orthorhombic titanium orthosilicate (TiSiO₄) (space group Pmn2₁) | r²SCAN (remark: doubtful: it includes the strain energy of another functional's geometry) | formation energy: -3.08 eV per atom
Cd5SeTe4 (space group Cm), Sb substituting for Te (site 3 of 4), 1 in 12 | GGA-PBE | lattice constant a: 15.33 Å | lattice constant b: 4.603 Å | lattice constant c: 11.32 Å | mean distance from the doped site to its 4 nearest neighbours: 2.785 Å | change in volume per atom: -0.177 %
monoclinic GaAlSb₂ (space group Cm), (010)-oriented surface, 5.5 Å slab | WC | work function: 4.42 eV
orthorhombic Co₃Cu₂ (space group Immm), (001)-oriented surface, 6.1 Å slab | DFT-LDA | work function: 4.64 eV
Al4PAs3 (space group Amm2), neutral As vacancy (site 2 of 2), 32-atom cell | HSE | computed widest gap near the Fermi level: 0.933 eV | computed gap between filled and empty levels: 0.238 eV | net spin moment of the cell: 1 μB | largest spin moment on one atom: 0.073 μB
tetragonal CsKBr₂ (space group P4/mmm) | GW (G₀W₀@PBE) | computed band gap: 6.12 eV
MoAlB MAB phase, substitutional chlorine impurity at the boron site, 1 in every 10 substituted | DFT-LDA | density of states within about 0.4 eV of the Fermi level: 0.272 states/eV per atom
MgGeO3 (space group C2/m) | RPBE | volume: 11.9 Å³ per atom; vs experiment: MgGeO3 (C2/c): volume = 10.88 Å³/atom (293 K, diffraction)
triclinic Ge₂S₃Se (space group P1) | r²SCAN | static dielectric constant: 8.3
vacancy-ordered double perovskite rubidium hexabromostannate (space group Fm3̄m), (111)-oriented surface, 12.3 Å slab | GGA-PBEsol | ionization energy: 6.31 eV
Sn3SiC4 (space group P-43m) | PET-MAD-S 1.6 (machine-learned potential) | bulk modulus: 160 GPa
SiO2 (space group P1), B substituting for Si (site 4 of 4), 1 in 8 | PBEsol+D3(BJ) | net spin moment of the cell: 1 μB | largest spin moment on one atom: 0.456 μB
trigonal TiMoC (space group P3m1), (112̄0)-oriented surface, 7.5 Å slab | GGA-PBE | work function: 3.53 eV
orthorhombic HfSn₃O₈ (space group Cmmm) | GGA-PBE | volume: 12.7 Å³ per atom
δ-MoN (space group P63mc), neutral Mo vacancy (site 1 of 2), 32-atom cell | GGA-PBE | density of states within about 0.4 eV of the Fermi level: 0.439 states/eV per atom
monoclinic In₂GaAl₃As₆ (space group C2/m) | DFT-LDA | shortest distance between two atoms: 2.560 Å